First-principles data

- BaBiO2Cl (Cmcm): MVS calculated minimum direct energy gap 4.072 eV [measured: band gap = 3.71 eV (powder, UV-vis diffuse reflectance)]
- TiNbCu (P4/nmm, No. 129): optPBE-vdW average DOS within approximately ±0.2 eV of the Fermi level 0.930 states/eV per atom
- BeZnGe2As4 (I-4, No. 82): PBEsol+D3 conduction-band effective mass 0.20 m_0
- Pd2AuZn3 (P4/mmm), +0.5% biaxial strain in the (001) plane: PBEsol average DOS within approximately ±0.2 eV of the Fermi level 0.287 states/eV per atom, strain energy E_s 0.275 meV atom⁻¹, mean biaxial stress (tension positive) 0.264 GPa
- Hg2Zn3Se4Te (R3m, No. 160), under 2 GPa: HSE06 calculated E_gap 0.72 eV
- CoNiCd2 (P4/mmm, No. 123): LDA atomic volume 14.0 Å3/atom
- Sr2ScSbO6 (Fm-3m, No. 225): LDA highest Γ-point phonon frequency of the simulation cell 843.4 cm⁻¹, ν_VRH 0.247, aggregate compressional wave velocity V_P 7.377 km/s, v_t (polycrystal) 4.275 km/s, Debye temperature from elastic wave velocities 604.5 K
- AuC2N3 (Cmcm), +2.4% biaxial strain in the (001) plane, other dimensions held: GW (G0W0@PBE) calculated minimum direct energy gap 4.317 eV
- Ti2TaMo3 (Cmmm, No. 65), under uniaxial strain of +1% in the [100] direction: EAM (force field) lowest q = 0 optical phonon frequency ν_opt (minus sign if imaginary) 91.10 cm⁻¹
- TaW2 (Cmme): r2SCAN ΔH_f -0.03 eV per atom
- Ba2Au4ZnGaIn2 (C222, No. 21), biaxially strained by +2% in the (001) plane: r2SCAN largest Ga–ligand distance in the first coordination shell 2.743 Å, strain perpendicular to the (001) plane -3.152 %
- In2GaPSb2 (P-4m2, No. 115): r2SCAN atomic volume 29.8 Å3/atom